## KScTi2O6 (P4/mmm)
PBEsol results
theoretical minimum direct energy gap: 1.765 eV

## HfSiC$_2$ (P6$_3$mc)
mBJ results
remark: doubtful
hole conductivity effective mass (directional harmonic mean): 1.388 m₀

## Al$_3$B$_5$N$_8$ (Cm), -2% [100] uniaxial strain
r2SCAN results
largest B–ligand distance in the first coordination shell: 1.696 Å
mean transverse normal strain: 0.426 %

## Ge$_2$SnTiO$_6$ (Pmm2)
revPBE results
electron effective mass: 0.47 m₀

## NiNb$_2$Ti$_5$Si$_8$ (Pm), biaxially strained by +2% in the (001) plane
r2SCAN results
V/N: 15.0 Å³/atom

## PtZrS$_4$ (C2/m), biaxially strained by -0.75% in the (100) plane
optB88-vdW results
strain energy: 1.054 meV/atom
mean biaxial stress (tension positive): -1.083 GPa

## AlInPAs (P3m1)
GFN1-xTB (tight binding) results
remark: without LO-TO splitting
ω$_{max}$(Γ): 385 cm⁻¹

## C$_2$Ge$_5$Si$_5$ (P3m1)
GFN1-xTB (tight binding) results
frequency of the lowest Γ-point optical mode (negative values denote imaginary frequencies): 34.19 cm⁻¹

## GaInSeS (P3m1)
PBE+D3(BJ) results
electron effective mass: 0.12 m₀

## rhombohedral TaBiBa$_2$O$_6$
r²SCAN+rVV10 results
ΔH$_f$: -2.84 eV per atom

## Sr2OCl2 (Cmmm)
r2SCAN results
remark: doubtful
hole conductivity effective mass (directional harmonic mean): 2.258 m₀

## dolomite MgCaC$_2$O$_6$ (R-3)
PBEsol results
V/N: 10.6 Å³/atom
lab value: volume 10.67 Å³/atom (297 K, diffraction)

## ZrSi$_5$C$_4$Ge$_2$ (R3)
mBJ results
electron effective mass: 1.25 m₀

## InScO$_3$ (R-3c)
PBE results
theoretical energy band gap: 1.92 eV

## AgFeNbO4 (P4122)
PBE+U results
lattice parameter a: 6.591 Å
c-axis lattice parameter: 8.543 Å

## GeSb$_2$SeTe$_3$, 2D slab, both in-plane lattice constants changed by +1%
optB88-vdW results
remark: without LO-TO splitting
ω$_{max}$(Γ): 170 cm⁻¹